Computed values

DFT (PBEsol) gives orthorhombic Sn4Pt (001) (Ccce, no. 68) (6.4 Å film) a surface energy σ of 0.76 J m-2.

AM05 predicts that neutral B(i) in hexagonal WHfN2 (P-6m2, no. 187) (32-atom cell) has a density of states within about 0.4 eV of the Fermi energy of 0.405 states/eV per atom.

MACE-MPA-0 (machine-learned potential) gives the (001) surface of TaMo2 (Cmcm) (9.0 Å film) a surface energy σ of 2.86 J m-2.

DFT (PBEsol) gives monoclinic W3Ge2Si4 (100) (C2/m, no. 12) (16.0 Å film) (remark: doubtful: it includes the strain energy of another functional's geometry) a surface energy σ of 2.35 J m-2.

SevenNet-l3i5 (machine-learned potential) predicts that rhombohedral CrTiC2 (11-20) (R-3m, no. 166) (4.4 Å film) has a surface energy σ of 2.82 J m-2.

DFT (PBEsol) predicts that tetragonal NiCo2Fe (P4/mmm, no. 123) has an a of 3.475 Å and a unit-cell parameter c of 3.504 Å.

DFT-LDA gives orthorhombic Zn2SrSi2 (010) (Imm2, no. 44) (8.9 Å film) a calculated E_g of 0.00 eV.

PBE+D3(BJ) predicts that a freestanding sheet of monoclinic WNbTe4 (Cm, no. 8) (1 layer) has a formation energy per atom of -0.11 eV atom⁻¹.

DFT (PBE) predicts that rhombohedral In2AlScO6 (R3, no. 146) has a hole conductivity effective mass (directional harmonic mean) of 1.671 m_e.

PET-MAD-S 1.6 (machine-learned potential) predicts that neutral V(Re) in tetragonal Re2Na2AsP (P4mm, no. 99) (under +3% of biaxial strain in the (001) plane, 24-atom cell, from the pure elements) has an E_form of -0.33 eV.

DFT (PBEsol) gives neutral V(O) (4-fold site) in monoclinic HfO2 (P2_1/c, no. 14) (24-atom cell) a calculated largest E_g near the Fermi energy of 2.170 eV and a calculated energy gap between occupied and unoccupied states of 1.359 eV. Experimentally, undoped HfO2 (monoclinic, P21/c) has a band gap of 6.0 eV (approximate).

WC predicts that Y4TaSbNb2O16 (C2) (remark: doubtful: it includes the strain energy of another functional's geometry) has a formation energy per atom of -3.06 eV atom⁻¹.

PET-OMat-S+D3(BJ) (machine-learned potential) predicts that vanadium on the Mo site in hexagonal MoWSe4 (P-6m2, no. 187) (under -1.2% of biaxial strain in the (0001) plane, 1 in 4) has an energy of substitution of -0.14 eV.

DFT-LDA gives a sheet of ZrS3 a hole conductivity effective mass (directional harmonic mean) of 0.481 m_e and an average two-dimensional elastic modulus E_2D of 97.15 N/m.

B3LYP gives tetragonal ZrHf3Si4S4 (I4mm, no. 107) (remark: doubtful: it includes the strain energy of another functional's geometry) a mixing energy relative to ZrSiS and HfSiS in the P4/nmm structure of 1.756 meV atom⁻¹.

DFT (PBEsol) gives O(N) (next to 5 Mo and 1 W) in orthorhombic MoWN2 (Pmn2_1, no. 31) (6.25% O) an a of 2.836 Å, a unit-cell parameter b of 11.44 Å, a unit-cell parameter c of 4.912 Å, a mean dopant-site bond length (CN = 6) of 2.216 Å and a change in average atomic volume of 0.313 %.

rev-vdW-DF2 predicts that a freestanding sheet of hexagonal BP (P6_3/mmc, no. 194) (2 layers) has an electron affinity χ of 4.92 eV.

DFT (PBEsol) gives tetragonal RhLaGe3 (I4mm, no. 107) a formation energy per atom of -0.82 eV atom⁻¹.

PET-OMat-S (machine-learned potential) gives orthorhombic Ga4InAs3Sb2 (Imm2, no. 44) a Debye characteristic temperature from elastic data of 258.3 K.

rVV10 predicts that trigonal ScGe2SbTe5 (P3m1, no. 156) has a calculated largest E_g near the Fermi energy of 0.418 eV and a calculated energy gap between occupied and unoccupied states of 0.418 eV.

PBE+D3(BJ) gives monoclinic Sn4S7Se (Cm, no. 8) an a of 13.30 Å, a unit-cell parameter b of 3.690 Å, a unit-cell parameter c of 12.77 Å, a crystallographic density D_x of 4.697 g/cc, an average nearest-neighbor distance of 2.590 Å and a conventional unit cell angle β of 118.6 °.

LAK gives Sb(P) (site 3 of 5) in monoclinic Al2GaIn2P5 (Cm, no. 8) (1 in 15) (remark: doubtful: it includes the strain energy of another functional's geometry) an energy of substitution of 0.92 eV.

LDA+U predicts that orthorhombic TiGeO4 (100) (Pmn2_1, no. 31) (7.3 Å film) has an ionization potential (IP) of 6.12 eV.

r2SCAN+D3(BJ) predicts that TaWMoS6 (Cm) has a density of states within about 0.2 eV of the Fermi energy of 0.279 states/eV per atom.

r2SCAN meta-GGA predicts that rhombohedral CaSiGe (11-20) (R3m, no. 160) (11.7 Å film) has a density of states within about 0.2 eV of the Fermi energy of 0.233 states/eV per atom.

DFT-LDA gives the (110) surface of galena (PbS) (Fm-3m) (10.4 Å film) a surface energy σ of 0.63 J m-2.

r2SCAN+D4 predicts that cubic ThB6 (311) (Pm-3m, no. 221) (6.2 Å film) has a surface energy σ of 2.46 J m-2.

DFT (PBE) gives orthorhombic Hf2SrBaO6 (Cmmm, no. 65) a VRH shear modulus G of 94.83 GPa, a VRH Young's modulus of 234.9 GPa, a maximum phonon frequency at Γ (simulation cell) of 762.9 1/cm, a ν (Hill average) of 0.238, a longitudinal sound speed in the polycrystalline material of 5.967 km/s and a polycrystalline shear wave velocity of 3.497 km/s.

PBE+D3 predicts that monoclinic In2Cu2STeSe2 (C2, no. 5) has a calculated E_g of 0.00 eV.

DFT (PBE) gives Zn(Co) in rhombohedral Al4AgCo (R-3m, no. 166) (1 in 4) a density of states within about 0.4 eV of the Fermi energy of 0.458 states/eV per atom.

PBE+D3(BJ) predicts that monoclinic PdTa2S6 (C2/m, no. 12) has a V/N of 18.7 Å³ per atom. In experiments on PdTa2S6 (C2/m), the volume is 19.25 Å³/atom (diffraction).

DFT-LDA predicts that Br substituting for S (next to 3 W) in TaWS2Se2 (P3m1) (1 in 8) (remark: doubtful: the average over energy may be far from the value at the Fermi level itself, and can even change the other way) has a density of states within about 0.4 eV of the Fermi energy of 0.344 states/eV per atom.